Relaxed structures from a DFT study of interstitial Ar in BP (F-43m)

They can include metastable forms and reference structures, such as a clean host or a free molecule. Learned potentials proposed many of the starting structures, and made any amorphous part.

A periodic cell (ArB64P64, charge +1, net moment 1 μB), relaxed in r2SCAN with forces of up to 0.13 eV/Å left:
129
Lattice="-9.0723 0 9.0723 0 9.0723 9.0723 -9.0723 9.0723 0" pbc="T T T"
B -4.523 2.307 2.271
B -0.006 2.269 2.269
B -6.763 4.547 2.274
B -6.8 9.064 2.268
P -3.201 3.48 3.215
P -5.598 5.862 3.229
P -7.935 7.934 3.399
P -10.216 10.212 3.4
B -4.085 4.989 4.088
B -2.272 2.311 4.52
B -6.76 6.805 4.518
B -9.069 9.076 4.53
Ar -5.254 3.752 4.693
P -3.316 5.756 5.648
P -7.914 5.643 5.65
P -10.203 7.945 5.654
P -5.659 7.951 5.655
P -12.511 10.234 5.656
P -7.933 10.213 5.659
P -10.195 12.486 5.655
P -6.29 2.796 6.351
B -2.279 4.521 6.779
B -9.047 6.806 6.774
B -4.546 6.794 6.777
B -0.018 6.78 6.797
B -11.341 9.096 6.777
B -6.796 9.078 6.792
B -2.289 9.052 6.795
B -9.066 11.347 6.792
B -6.9 4.518 6.904
B -13.64 11.237 6.915
P -5.671 5.647 7.927
P -10.189 5.679 7.904
P -7.925 7.943 7.918
P -3.416 7.927 7.935
P -12.468 7.955 7.906
P -10.204 10.22 7.919
P -5.665 10.213 7.93
P -12.504 12.47 7.928
P -7.933 12.479 7.93
P -10.22 14.728 7.936
P -8.022 3.373 8.014
P -14.768 10.116 8.022
B -11.308 6.834 9.014
B -9.058 9.085 9.05
B -13.595 4.548 9.052
B -9.089 4.558 9.077
B -6.792 6.805 9.054
B -2.279 6.792 9.07
B -13.59 9.047 9.081
B -4.543 9.072 9.069
B -15.899 11.31 9.124
B -11.34 11.347 9.055
B -6.795 11.348 9.066
B -2.282 11.337 9.071
B -13.616 13.6 9.075
B -9.071 13.599 9.07
B -6.804 15.86 9.073
B -9.088 18.127 9.08
P -12.434 5.713 10.128
P -10.168 3.399 10.154
P -7.924 5.676 10.189
P -5.669 7.939 10.202
P -14.743 7.972 10.16
P -10.187 7.958 10.178
P -17.032 10.187 10.231
P -12.472 10.218 10.191
P -7.928 10.217 10.196
P -3.412 10.209 10.212
P -14.749 12.469 10.212
P -10.207 12.475 10.202
P -5.654 12.492 10.192
P -12.481 14.738 10.206
P -7.936 14.734 10.214
P -10.218 17.001 10.211
B -11.215 4.598 11.205
B -13.551 6.92 11.213
B -6.804 4.537 11.335
B -9.039 6.827 11.309
B -4.54 6.802 11.339
B -11.315 9.101 11.311
B -6.799 9.081 11.334
B -2.277 9.071 11.344
B -13.606 11.339 11.335
B -9.06 11.343 11.336
B -11.341 13.603 11.338
B -9.072 15.867 11.344
P -10.154 5.699 12.434
P -12.447 7.988 12.434
P -7.931 7.941 12.464
P -14.742 10.21 12.466
P -10.202 10.214 12.466
P -5.686 10.202 12.502
P -17.008 12.476 12.466
P -12.476 12.474 12.47
P -7.94 12.46 12.504
P -14.744 14.742 12.47
P -10.208 14.739 12.474
P -12.48 17.011 12.474
B -9.062 4.543 13.592
B -11.294 6.847 13.56
B -6.805 6.801 13.602
B -9.128 9.01 13.587
B -13.599 9.081 13.591
B -4.547 9.065 13.612
B -15.873 11.342 13.599
B -11.341 11.337 13.601
B -13.608 13.607 13.602
B -9.078 13.596 13.611
B -11.341 15.875 13.604
B -6.984 11.157 13.672
P -10.218 7.927 14.733
P -12.475 10.208 14.734
P -14.741 12.477 14.734
P -10.216 12.466 14.744
P -17.01 14.742 14.735
P -12.475 14.743 14.734
P -14.753 17.001 14.745
P -8.074 10.07 14.776
B -13.606 11.342 15.867
B -9.134 11.3 15.898
B -15.874 13.608 15.868
B -11.339 13.609 15.866
B -13.606 15.875 15.867
B -15.91 18.081 15.901
P -10.247 10.18 17.025
P -12.472 12.477 16.998
P -14.741 14.745 16.998
P -17.037 16.971 17.026

A periodic cell (ArB27P27, charge +1, net moment 1 μB), relaxed in r2SCAN with forces of up to 0.13 eV/Å left:
55
Lattice="-6.8043 0 6.8043 0 6.8043 6.8043 -6.8043 6.8043 0" pbc="T T T"
B -2.256 0.005 2.252
P -5.627 5.63 3.319
P -3.368 3.399 3.35
P -7.906 7.929 3.369
B -6.779 2.274 4.523
B -2.26 2.255 4.499
B -4.503 4.527 4.489
B -6.708 6.826 4.454
B -8.985 4.655 4.607
B -5.282 9.62 5.08
P -5.622 3.396 5.634
P -7.775 5.737 5.623
P -3.4 5.684 5.613
P -10.171 7.92 5.639
P -7.991 10.218 5.644
P -5.779 7.922 5.718
P -9.888 4.023 6.263
B -4.954 10.806 6.261
B -8.942 6.843 6.739
B -6.704 4.547 6.8
B -2.297 4.55 6.796
B -4.491 6.855 6.775
B -11.307 9.051 6.773
B -6.9 9.057 6.819
B -8.981 2.353 6.897
P -9.897 5.58 7.814
P -5.592 5.686 7.932
P -12.435 7.893 7.87
P -7.904 7.934 7.904
P -3.368 7.984 7.921
P -5.733 10.147 7.9
P -10.208 10.186 7.928
P -7.949 12.474 7.91
P -7.777 3.378 7.979
B -11.333 6.599 8.835
B -9.026 9.042 8.989
B -4.529 9.084 9.043
B -6.821 11.329 9.042
B -8.944 4.492 9.09
B -6.76 6.808 9.055
B -13.52 9.016 9.079
B -11.304 11.328 9.115
P -9.867 7.446 9.682
P -7.902 5.666 10.172
P -5.643 7.946 10.19
P -7.935 10.206 10.212
P -12.587 10.279 10.177
P -10.175 12.486 10.224
B -6.9 4.587 11.292
B -9.025 6.742 11.281
Ar -10.287 9.118 11.336
B -11.332 13.6 11.337
P -7.933 7.967 12.447
P -12.533 12.466 12.398
B -6.819 6.795 13.576

A periodic cell (ArB27P27), relaxed in r2SCAN with forces of up to 0.26 eV/Å left:
55
Lattice="-6.8043 0 6.8043 0 6.8043 6.8043 -6.8043 6.8043 0" pbc="T T T"
B -4.523 4.525 0.038
B -6.744 4.506 2.312
B -6.745 8.958 2.343
P -2.775 3.033 2.787
B -2.79 4.9 2.831
P -5.66 5.775 3.348
P -7.871 7.806 3.447
B -3.973 5.216 4.006
Ar -4.554 3.457 4.534
B -8.969 8.977 4.49
B -9.077 4.516 4.587
B -6.777 6.726 4.608
B -11.339 6.787 4.571
B -4.545 9.067 4.573
B -6.816 11.331 4.558
P -7.972 5.652 5.736
P -3.336 5.768 5.684
P -10.216 7.939 5.683
P -5.673 7.908 5.693
P -7.931 10.168 5.652
P -6.224 3.044 6.253
B -4.589 6.716 6.809
B -2.308 8.943 6.777
B -6.799 9.057 6.833
B -9.077 11.307 6.784
B -6.801 13.572 6.834
B -9.095 6.814 6.855
B -11.372 9.027 6.908
B -6.986 4.582 7.009
P -3.428 7.795 7.889
P -10.231 10.211 7.935
P -7.914 12.41 7.945
P -7.952 3.097 7.966
P -5.721 5.649 7.994
P -10.25 5.71 7.98
P -12.468 7.9 7.971
P -7.945 7.948 7.963
P -5.628 10.171 7.954
B -11.358 6.897 9.05
B -4.45 8.98 8.991
B -6.826 6.817 9.122
B -9.061 9.114 9.091
B -11.36 11.319 9.104
B -9.059 13.528 9.092
P -5.657 7.934 10.241
P -10.196 7.988 10.21
P -12.487 10.183 10.229
P -10.215 12.441 10.235
P -7.971 5.711 10.282
P -7.916 10.212 10.252
B -9.038 6.892 11.384
B -6.873 9.022 11.408
P -7.955 7.894 12.487
P -10.205 10.175 12.506
P -12.468 12.449 12.49

A periodic cell (ArB27P27, charge +2), relaxed in HSE06 with forces of up to 0.19 eV/Å left:
55
Lattice="-6.8043 0 6.8043 0 6.8043 6.8043 -6.8043 6.8043 0" pbc="T T T"
B -0.055 2.276 2.296
B -2.283 4.504 2.294
B -6.782 4.581 2.26
P -3.475 3.393 3.38
P -5.663 5.698 3.407
P -7.968 7.888 3.385
B -0.444 4.109 4.129
B -2.452 2.107 4.448
B -6.784 2.312 4.539
B -9.048 4.572 4.535
B -4.541 4.559 4.545
B -6.805 6.816 4.547
B -2.243 6.808 4.576
B -4.547 9.118 4.574
P -8.205 9.955 5.635
P -5.666 3.442 5.68
P -7.925 5.691 5.68
P -3.409 5.686 5.669
P -5.673 7.952 5.663
Ar -6.543 11.637 5.652
P -10.22 7.946 5.858
P -11.836 6.329 5.999
B -9.067 2.292 6.797
B -2.273 4.549 6.784
B -6.806 4.556 6.823
B -4.538 6.825 6.801
B -6.811 9.084 6.78
B -6.709 0.215 6.889
B -4.558 2.368 6.895
B -11.155 4.648 6.888
B -8.995 6.804 6.893
P -7.947 3.416 7.933
P -5.668 5.692 7.928
P -3.401 7.959 7.904
P -5.654 10.289 7.895
P -7.877 12.516 7.898
P -7.905 7.98 7.97
P -10.183 10.26 7.972
P -10.109 5.705 8.054
P -12.458 8.06 8.058
B -2.253 6.799 9.005
B -4.564 9.107 9.004
B -4.561 4.569 9.081
B -6.791 6.799 9.08
B -11.312 6.852 9.136
B -9.054 9.11 9.105
P -8.002 5.681 10.147
P -12.481 10.162 10.15
P -5.687 8.003 10.153
P -7.909 10.251 10.198
P -10.158 12.477 10.152
P -10.179 7.983 10.252
B -4.502 6.853 11.14
P -7.897 7.984 12.468
P -10.18 10.268 12.469

A periodic cell (ArB27P27, charge +1, net moment 1 μB), relaxed in HSE06 with forces of up to 0.27 eV/Å left:
55
Lattice="-6.8043 0 6.8043 0 6.8043 6.8043 -6.8043 6.8043 0" pbc="T T T"
B -4.552 2.322 2.287
B -6.792 4.563 2.293
B -6.841 9.08 2.313
P -3.245 3.484 3.244
P -5.636 5.862 3.267
P -7.976 7.948 3.417
B -4.138 4.976 4.142
B -2.296 2.326 4.537
B -0.024 4.559 4.54
B -6.795 6.827 4.541
B -2.327 6.791 4.495
B -4.56 9.096 4.539
Ar -5.344 3.728 4.637
P -7.948 5.674 5.649
P -3.393 5.723 5.692
P -10.261 7.987 5.651
P -5.691 7.97 5.671
P -7.955 10.229 5.67
P -6.303 2.837 6.314
B -2.298 4.529 6.81
B -11.359 4.565 6.8
B -4.589 6.817 6.809
B -0.054 6.774 6.829
B -9.08 6.854 6.767
B -6.818 9.105 6.815
B -2.343 9.063 6.826
B -6.896 4.558 6.871
B -11.385 9.031 6.881
P -10.207 5.722 7.882
P -5.7 5.665 7.933
P -7.956 7.972 7.922
P -10.259 10.223 7.933
P -5.679 10.242 7.937
P -8 3.4 7.962
P -12.519 7.919 7.967
P -3.461 7.943 7.957
P -7.977 12.46 7.963
B -9.01 4.62 8.988
B -11.313 6.905 9.002
B -4.568 4.551 9.085
B -6.816 6.838 9.059
B -2.305 6.814 9.089
B -9.088 9.109 9.062
P -7.931 5.703 10.183
P -5.709 7.945 10.224
P -10.222 7.988 10.184
P -12.505 10.224 10.212
P -7.976 10.217 10.226
P -10.24 12.488 10.212
B -4.569 6.821 11.35
B -7.011 8.913 11.38
B -9.105 11.354 11.351
P -8.089 7.832 12.496
P -10.238 10.219 12.475
P -12.507 12.491 12.474

A periodic cell (ArB27P27), relaxed in HSE06 with forces of up to 0.18 eV/Å left:
55
Lattice="-6.8043 0 6.8043 0 6.8043 6.8043 -6.8043 6.8043 0" pbc="T T T"
B -4.588 6.644 2.086
P -5.66 5.63 3.327
P -3.38 3.398 3.354
P -7.915 7.936 3.37
B -6.785 2.266 4.521
B -2.269 2.26 4.503
B -4.517 4.53 4.492
B -6.726 6.834 4.468
B -8.981 4.643 4.59
B -5.201 9.623 5.059
P -5.639 3.398 5.636
P -7.799 5.74 5.626
P -3.402 5.681 5.614
P -10.179 7.927 5.643
P -7.973 10.212 5.64
P -5.777 7.943 5.711
P -9.83 4.046 6.278
B -4.898 10.803 6.253
B -8.951 6.866 6.739
B -2.295 4.543 6.788
B -6.725 4.552 6.803
B -4.498 6.855 6.77
B -11.322 9.055 6.778
B -6.884 9.055 6.824
B -8.975 2.341 6.887
P -9.897 5.668 7.9
P -5.605 5.691 7.93
P -12.459 7.892 7.87
P -7.905 7.955 7.895
P -3.366 7.981 7.913
P -10.204 10.184 7.922
P -5.712 10.152 7.884
P -7.949 12.472 7.904
P -7.801 3.383 7.98
B -9.033 9.026 8.983
B -4.529 9.078 9.04
B -6.827 11.317 9.035
B -8.959 4.488 9.109
B -6.779 6.806 9.055
B -2.257 6.808 9.054
B -13.531 9.027 9.079
B -11.303 11.33 9.102
P -9.845 7.382 9.629
P -7.904 5.651 10.19
P -5.65 7.941 10.181
P -7.94 10.191 10.196
P -12.571 10.276 10.173
P -10.175 12.484 10.219
B -6.875 4.582 11.293
B -9.026 6.722 11.278
B -11.33 13.605 11.332
Ar -10.252 9.088 11.357
P -7.936 7.948 12.439
P -12.508 12.455 12.398
B -6.816 6.786 13.564

A periodic cell (ArB27P27, charge -2), relaxed in HSE06 with forces of up to 0.18 eV/Å left:
55
Lattice="-6.8043 0 6.8043 0 6.8043 6.8043 -6.8043 6.8043 0" pbc="T T T"
B -4.482 4.501 0.037
B -2.164 2.206 0.102
B -2.17 0.101 2.196
B -0.125 2.159 2.156
B -4.529 2.27 2.274
B -6.786 4.538 2.278
B -2.273 4.538 2.273
P -3.403 3.407 3.407
P -5.667 5.692 3.41
P -7.938 7.931 3.41
B -4.787 8.832 4.411
B -6.788 2.27 4.543
B -4.539 4.545 4.549
B -0.044 4.484 4.497
B -11.279 6.827 4.502
B -2.283 6.816 4.548
B -9.08 9.068 4.546
B -8.844 4.625 4.645
B -6.806 6.818 4.567
P -5.665 3.41 5.682
P -7.872 5.714 5.717
P -3.409 5.681 5.682
P -10.204 7.938 5.668
P -5.706 7.915 5.688
P -7.958 10.202 5.68
B -6.797 4.559 6.822
B -9.068 6.82 6.835
B -4.54 6.813 6.824
B -11.327 9.065 6.811
B -6.816 9.077 6.833
B -9.086 11.348 6.83
P -7.934 3.401 7.931
P -10.209 5.672 7.936
P -5.695 5.69 7.923
P -12.472 7.902 7.899
P -3.387 7.952 7.93
P -5.652 10.209 7.931
P -7.909 12.476 7.916
P -7.976 7.974 7.978
P -10.241 10.229 7.952
B -4.726 4.451 8.92
B -11.324 6.799 9.071
B -6.815 6.819 9.086
B -9.106 9.124 9.147
P -12.747 10.001 10.021
P -9.972 12.686 10.137
P -7.955 5.671 10.205
P -10.249 7.94 10.23
P -5.65 7.937 10.208
P -7.92 10.24 10.24
Ar -10.995 10.937 10.962
P -12.442 12.431 12.431
P -7.912 7.918 12.472
P -9.961 10.171 12.691
B -13.556 13.556 13.563

A periodic cell (ArB27P27, charge -1, net moment 1 μB), relaxed in HSE06:
55
Lattice="-6.8043 0 6.8043 0 6.8043 6.8043 -6.8043 6.8043 0" pbc="T T T"
B -0.034 0.036 0.051
B -2.209 2.206 0.057
B -4.526 4.524 0.108
B -2.181 0.064 2.191
B -0.069 2.183 2.189
B -4.525 2.259 2.271
B -6.79 4.529 2.271
B -2.263 4.522 2.271
B -4.528 6.792 2.27
P -3.392 3.391 3.394
P -5.661 5.66 3.394
P -7.929 7.927 3.386
B -4.512 0.11 4.536
B -6.789 2.26 4.539
B -8.933 4.534 4.546
B -4.527 4.525 4.537
B -0.115 4.517 4.542
B -6.794 6.796 4.537
B -2.264 6.791 4.54
B -4.542 8.934 4.538
B -9.064 9.06 4.537
P -5.661 3.392 5.664
P -7.901 5.669 5.669
P -3.393 5.659 5.664
P -5.671 7.9 5.666
P -10.186 7.954 5.666
P -7.956 10.187 5.668
B -6.792 4.528 6.806
B -9.068 6.789 6.808
B -4.529 6.792 6.807
B -11.329 9.062 6.806
B -6.789 9.067 6.807
B -9.066 11.328 6.807
P -7.935 3.386 7.922
P -5.669 5.664 7.907
P -12.471 7.921 7.923
P -7.93 7.929 7.933
P -3.387 7.933 7.924
P -10.19 10.192 7.908
P -7.922 12.468 7.922
P -10.193 5.662 7.951
P -5.665 10.192 7.951
B -4.531 4.525 8.941
B -6.789 6.788 9.084
B -9.069 9.069 9.087
P -12.632 10.036 10.064
P -10.032 12.625 10.068
P -7.953 5.66 10.194
P -10.195 7.907 10.195
P -5.663 7.947 10.195
P -7.904 10.195 10.194
Ar -11.324 11.319 11.249
P -7.928 7.927 12.469
P -10.073 10.083 12.588
P -12.581 12.572 12.58

A periodic cell (ArB27P27, charge +2), relaxed in DD-RSH-CAM with forces of up to 0.18 eV/Å left:
55
Lattice="-6.8043 0 6.8043 0 6.8043 6.8043 -6.8043 6.8043 0" pbc="T T T"
B -0.054 2.276 2.296
B -2.283 4.505 2.294
B -6.782 4.58 2.26
P -3.475 3.394 3.38
P -5.663 5.698 3.406
P -7.967 7.887 3.385
B -0.444 4.109 4.128
B -2.451 2.108 4.447
B -6.784 2.312 4.539
B -9.048 4.571 4.535
B -4.541 4.56 4.545
B -6.804 6.815 4.547
B -2.243 6.808 4.577
B -4.547 9.117 4.575
P -8.205 9.955 5.637
P -5.667 3.443 5.679
P -7.925 5.691 5.679
P -3.409 5.686 5.669
P -5.673 7.951 5.663
Ar -6.544 11.636 5.654
P -10.219 7.947 5.858
P -11.836 6.329 6.001
B -9.067 2.292 6.798
B -6.806 4.556 6.823
B -2.273 4.551 6.785
B -4.538 6.825 6.801
B -6.81 9.084 6.781
B -6.711 0.215 6.889
B -4.559 2.369 6.895
B -11.155 4.646 6.888
B -8.994 6.804 6.894
P -7.947 3.417 7.933
P -5.667 5.692 7.928
P -3.401 7.959 7.905
P -5.654 10.289 7.895
P -7.877 12.515 7.897
P -7.904 7.981 7.97
P -10.183 10.261 7.972
P -10.11 5.704 8.053
P -12.459 8.059 8.057
B -2.252 6.798 9.005
B -4.565 9.107 9.004
B -4.562 4.569 9.081
B -6.791 6.798 9.079
B -11.313 6.852 9.136
B -9.055 9.109 9.105
P -8.001 5.682 10.148
P -5.687 8.003 10.153
P -12.479 10.163 10.151
P -7.909 10.251 10.197
P -10.157 12.476 10.152
P -10.179 7.982 10.251
B -4.503 6.851 11.138
P -7.897 7.984 12.467
P -10.18 10.267 12.468

A periodic cell (ArB27P27, charge +1, net moment 1 μB), relaxed in DD-RSH-CAM with forces of up to 0.31 eV/Å left:
55
Lattice="-6.8043 0 6.8043 0 6.8043 6.8043 -6.8043 6.8043 0" pbc="T T T"
B -4.552 2.323 2.287
B -6.792 4.563 2.293
B -6.84 9.08 2.313
P -3.245 3.483 3.245
P -5.637 5.862 3.267
P -7.975 7.948 3.417
B -4.14 4.974 4.143
B -2.296 2.326 4.539
B -0.024 4.559 4.541
B -6.795 6.827 4.542
B -2.328 6.79 4.496
B -4.56 9.096 4.539
Ar -5.347 3.724 4.638
P -7.948 5.673 5.649
P -3.394 5.722 5.693
P -10.261 7.987 5.651
P -5.691 7.971 5.671
P -7.954 10.229 5.67
P -6.305 2.835 6.316
B -2.298 4.529 6.811
B -11.359 4.565 6.8
B -4.59 6.818 6.809
B -0.053 6.775 6.829
B -9.08 6.854 6.767
B -6.818 9.105 6.815
B -2.343 9.063 6.825
B -6.894 4.558 6.87
B -11.384 9.033 6.88
P -10.208 5.722 7.882
P -5.7 5.664 7.933
P -7.956 7.972 7.922
P -10.259 10.224 7.933
P -5.679 10.242 7.937
P -7.999 3.399 7.961
P -12.518 7.92 7.966
P -3.461 7.943 7.957
P -7.977 12.46 7.963
B -9.01 4.619 8.988
B -11.314 6.905 9.002
B -4.568 4.551 9.085
B -6.816 6.838 9.059
B -2.304 6.815 9.089
B -9.087 9.109 9.062
P -7.93 5.703 10.183
P -5.708 7.946 10.223
P -10.222 7.989 10.184
P -12.505 10.224 10.212
P -7.976 10.218 10.225
P -10.239 12.489 10.211
B -4.569 6.821 11.35
B -7.012 8.912 11.377
B -9.105 11.354 11.351
P -8.089 7.833 12.495
P -10.238 10.219 12.474
P -12.507 12.491 12.473

A periodic cell (ArB27P27), relaxed in DD-RSH-CAM with forces of up to 0.18 eV/Å left:
55
Lattice="-6.8043 0 6.8043 0 6.8043 6.8043 -6.8043 6.8043 0" pbc="T T T"
B -4.589 6.646 2.088
P -5.66 5.63 3.327
P -3.381 3.397 3.354
P -7.916 7.936 3.37
B -6.785 2.266 4.521
B -2.269 2.26 4.504
B -4.518 4.529 4.492
B -6.726 6.835 4.468
B -8.981 4.643 4.588
B -5.2 9.624 5.06
P -5.639 3.398 5.635
P -7.8 5.739 5.626
P -3.402 5.68 5.614
P -10.179 7.928 5.643
P -7.972 10.212 5.639
P -5.775 7.943 5.71
P -9.827 4.047 6.279
B -4.896 10.804 6.254
B -8.952 6.865 6.74
B -2.294 4.543 6.788
B -6.725 4.552 6.804
B -4.498 6.855 6.77
B -11.322 9.055 6.778
B -6.883 9.055 6.825
B -8.975 2.34 6.886
P -9.899 5.667 7.898
P -5.605 5.691 7.929
P -12.459 7.893 7.87
P -7.907 7.955 7.895
P -3.366 7.981 7.913
P -10.204 10.184 7.922
P -5.711 10.153 7.885
P -7.949 12.472 7.904
P -7.802 3.382 7.979
B -9.034 9.026 8.983
B -4.529 9.077 9.041
B -6.828 11.317 9.036
B -8.96 4.488 9.109
B -6.78 6.806 9.056
B -2.257 6.808 9.053
B -13.531 9.027 9.08
B -11.303 11.33 9.103
P -9.844 7.381 9.63
P -7.905 5.651 10.189
P -5.651 7.941 10.181
P -7.941 10.191 10.195
P -12.569 10.276 10.172
P -10.175 12.484 10.218
B -6.875 4.583 11.292
B -9.027 6.721 11.28
B -11.329 13.605 11.331
Ar -10.249 9.088 11.357
P -7.936 7.947 12.439
P -12.506 12.456 12.399
B -6.816 6.786 13.565

A periodic cell (ArB27P27, charge -2), relaxed in DD-RSH-CAM with forces of up to 0.15 eV/Å left:
55
Lattice="-6.8043 0 6.8043 0 6.8043 6.8043 -6.8043 6.8043 0" pbc="T T T"
B -4.484 4.5 0.038
B -2.164 2.204 0.104
B -2.17 0.103 2.196
B -0.123 2.161 2.157
B -4.531 2.271 2.275
B -6.786 4.539 2.279
B -2.274 4.538 2.274
P -3.404 3.408 3.407
P -5.667 5.693 3.41
P -7.937 7.933 3.411
B -4.782 8.83 4.414
B -6.788 2.27 4.543
B -0.044 4.486 4.499
B -11.28 6.826 4.502
B -2.281 6.815 4.549
B -9.08 9.069 4.547
B -4.54 4.545 4.55
B -8.847 4.622 4.644
B -6.806 6.819 4.567
P -5.665 3.41 5.681
P -7.875 5.713 5.714
P -3.408 5.681 5.682
P -10.204 7.938 5.667
P -5.705 7.914 5.69
P -7.958 10.202 5.679
B -6.798 4.559 6.821
B -9.07 6.82 6.835
B -4.539 6.812 6.824
B -11.326 9.066 6.811
B -6.816 9.077 6.833
B -9.085 11.349 6.83
P -7.934 3.403 7.93
P -10.21 5.672 7.936
P -5.695 5.691 7.921
P -12.47 7.903 7.899
P -3.389 7.952 7.93
P -5.653 10.209 7.931
P -7.908 12.476 7.916
P -7.977 7.973 7.975
P -10.237 10.229 7.951
B -4.723 4.453 8.918
B -11.324 6.799 9.072
B -6.815 6.819 9.086
B -9.105 9.123 9.147
P -12.745 10.003 10.022
P -9.976 12.687 10.131
P -7.955 5.671 10.204
P -10.244 7.939 10.229
P -5.651 7.937 10.207
P -7.921 10.239 10.238
Ar -10.997 10.936 10.964
P -12.442 12.432 12.432
P -7.911 7.917 12.472
P -9.965 10.166 12.693
B -13.555 13.557 13.565

A periodic cell (ArB27P27, charge -1, net moment 1 μB), relaxed in DD-RSH-CAM:
55
Lattice="-6.8043 0 6.8043 0 6.8043 6.8043 -6.8043 6.8043 0" pbc="T T T"
B -0.035 0.036 0.052
B -2.209 2.206 0.058
B -4.526 4.524 0.109
B -2.181 0.064 2.19
B -0.069 2.182 2.189
B -4.525 2.259 2.272
B -6.79 4.529 2.272
B -2.263 4.522 2.272
B -4.528 6.792 2.271
P -3.392 3.392 3.393
P -5.661 5.66 3.393
P -7.929 7.927 3.386
B -4.514 0.111 4.537
B -6.789 2.26 4.54
B -8.933 4.532 4.546
B -4.527 4.525 4.538
B -0.115 4.518 4.543
B -6.794 6.795 4.537
B -2.263 6.791 4.541
B -4.54 8.934 4.539
B -9.064 9.06 4.537
P -5.661 3.392 5.663
P -7.901 5.668 5.668
P -3.392 5.659 5.663
P -5.671 7.9 5.666
P -10.187 7.954 5.666
P -7.956 10.187 5.668
B -6.792 4.528 6.807
B -9.068 6.788 6.808
B -4.528 6.792 6.807
B -11.329 9.063 6.806
B -6.788 9.067 6.807
B -9.066 11.328 6.808
P -7.935 3.387 7.922
P -5.669 5.664 7.906
P -12.47 7.921 7.922
P -7.929 7.928 7.932
P -3.388 7.934 7.923
P -10.19 10.191 7.908
P -7.922 12.468 7.922
P -10.193 5.662 7.951
P -5.665 10.193 7.951
B -4.53 4.525 8.941
B -6.789 6.788 9.085
B -9.069 9.068 9.087
P -12.631 10.036 10.063
P -10.034 12.624 10.066
P -7.953 5.661 10.193
P -10.194 7.907 10.195
P -5.663 7.947 10.194
P -7.904 10.194 10.194
Ar -11.324 11.32 11.249
P -7.928 7.927 12.467
P -10.074 10.082 12.588
P -12.58 12.573 12.58

A periodic cell (ArB27P27), relaxed in HSE06 with forces of up to 0.27 eV/Å left:
55
Lattice="-6.8043 0 6.8043 0 6.8043 6.8043 -6.8043 6.8043 0" pbc="T T T"
B -4.524 4.523 0.038
B -6.801 6.771 0.032
B -6.746 4.507 2.31
B -6.746 8.955 2.343
P -2.776 3.032 2.79
B -2.79 4.901 2.83
P -5.661 5.774 3.347
P -7.872 7.805 3.449
B -3.974 5.209 4.005
Ar -4.549 3.456 4.537
B -8.971 8.979 4.493
B -9.076 4.515 4.586
B -6.778 6.724 4.61
B -11.342 6.785 4.569
B -4.546 9.069 4.574
B -6.81 11.332 4.557
P -7.93 10.172 5.649
P -7.976 5.653 5.736
P -3.332 5.771 5.683
P -10.22 7.937 5.679
P -5.67 7.906 5.692
P -6.227 3.041 6.256
B -4.589 6.713 6.81
B -2.306 8.944 6.778
B -6.799 9.057 6.828
B -9.08 11.305 6.784
B -9.096 6.818 6.856
B -11.37 9.029 6.905
B -6.99 4.582 7.011
P -3.428 7.797 7.887
P -10.23 10.209 7.94
P -7.917 12.409 7.941
P -7.951 3.096 7.968
P -5.724 5.649 7.997
P -10.251 5.708 7.978
P -12.465 7.901 7.97
P -7.941 7.949 7.963
P -5.632 10.17 7.951
B -11.358 6.892 9.05
B -4.451 8.982 8.991
B -6.825 6.819 9.127
B -9.061 9.109 9.093
B -11.358 11.323 9.106
B -9.057 13.531 9.089
P -5.655 7.94 10.241
P -10.199 7.984 10.212
P -12.486 10.182 10.225
P -7.917 10.211 10.248
P -10.21 12.443 10.234
P -7.97 5.708 10.283
B -9.036 6.891 11.382
B -6.871 9.025 11.406
P -7.954 7.895 12.486
P -10.204 10.175 12.506
P -12.468 12.451 12.494

A periodic cell (ArB27P27), relaxed in DD-RSH-CAM with forces of up to 0.29 eV/Å left:
55
Lattice="-6.8043 0 6.8043 0 6.8043 6.8043 -6.8043 6.8043 0" pbc="T T T"
B -4.524 4.523 0.038
B -6.801 6.772 0.033
B -6.746 4.507 2.311
B -6.746 8.957 2.344
P -2.776 3.029 2.789
B -2.788 4.9 2.829
P -5.661 5.772 3.347
P -7.873 7.806 3.449
B -3.972 5.21 4.003
Ar -4.55 3.454 4.536
B -8.972 8.979 4.495
B -9.076 4.515 4.586
B -6.778 6.724 4.609
B -11.342 6.785 4.57
B -4.545 9.069 4.574
B -6.809 11.332 4.558
P -7.93 10.172 5.649
P -7.976 5.654 5.735
P -3.332 5.77 5.683
P -10.22 7.937 5.679
P -5.67 7.906 5.692
P -6.226 3.04 6.255
B -4.589 6.713 6.811
B -2.306 8.944 6.778
B -6.799 9.057 6.829
B -9.08 11.305 6.785
B -9.096 6.817 6.857
B -11.369 9.03 6.905
B -6.988 4.584 7.009
P -3.428 7.797 7.888
P -10.23 10.209 7.94
P -7.917 12.409 7.941
P -7.953 3.098 7.969
P -5.724 5.649 7.996
P -10.25 5.707 7.977
P -12.466 7.902 7.969
P -7.941 7.949 7.962
P -5.632 10.17 7.952
B -11.358 6.893 9.049
B -4.453 8.982 8.992
B -6.826 6.819 9.127
B -9.061 9.108 9.093
B -11.358 11.323 9.106
B -9.058 13.532 9.09
P -5.656 7.94 10.241
P -10.2 7.983 10.212
P -12.486 10.183 10.225
P -7.917 10.211 10.247
P -10.21 12.444 10.234
P -7.969 5.707 10.283
B -9.036 6.891 11.382
B -6.871 9.025 11.405
P -7.954 7.895 12.486
P -10.204 10.175 12.506
P -12.469 12.451 12.494
